First-principles data

C11b Hf2Cu; r2SCANh; atomic volume: 19 Å³ per atom [expt.: volume 18.64 Å³/atom (diffraction)]
demicheleite-(Br) (BiSBr) (No. 62); rVV10; ΔE_f: -0.6 eV atom⁻¹ [expt.: formation enthalpy -168.2 kJ/mol (powder, 298 K, decomposition pressure measurements)]
Sb2O5 (No. 15); LAK; atomic volume: 12 Å³ per atom [expt.: volume 11.37 Å³/atom (diffraction)]
Na2CdGe2S6 (No. 9), on the r2SCAN structure; PBE0; calculated min. direct gap: 4.12 eV
monoclinic B2S3 (P21/c); r2SCAN0; calculated band gap: 4.1 eV [expt.: B2S3 (phase not stated): band gap 3.7 eV]
scheelite-type LiGdF4; BLYP; local spin moment on Gd: 6.83 Bohr magnetons
Mg3Sb2 (No. 164); rVV10; lattice parameter a: 4.614 Å; lattice constant c: 7.319 Å [expt.: a = 4.57, c = 7.22 Å]
alpha-MnAs (P63/mmc); BLYP; local spin moment on Mn: 3.17 Bohr magnetons; local spin moment on As: 0.12 Bohr magnetons [expt.: ordered moment 3.4 μB (NiAs type, for Mn), ordered moment 0.23 μB (NiAs type, for As, antiparallel to Mn moment, ferromagnetic state, neutron diffraction)]
diamond-cubic Ge (Fd-3m); PBE+D3; effective isotropic shear modulus μ: 47.8 GPa; Young's modulus (isotropic average): 115 GPa; ν (polycrystalline): 0.199; elastic stiffness coefficient c11: 110 GPa; elastic stiffness coefficient c12: 40.4 GPa; elastic stiffness coefficient c13: 40.4 GPa [expt.: shear modulus 54.5 GPa (isotropic aggregate from single-crystal elastic data), Young's modulus 137.1 GPa (diamond, single crystal, in the (111) plane), Poisson's ratio 0.28, C11 129 GPa (single crystal, 300 K), C12 47.9 GPa (diamond, single crystal)]
K3CdB5O10 (No. 14); BLYP (remark: it relaxed far from the starting structure); atomic volume: 15 Å³ per atom [expt.: volume 13.75 Å³/atom (296 K, diffraction)]
W5B21 (No. 176); r2SCAN; atomic volume: 8 Å³ per atom
CsCl-type YIr; r2SCAN+D4 (remark: in its own antiferromagnetic order); net magnetization: 0.0 μ_B/atom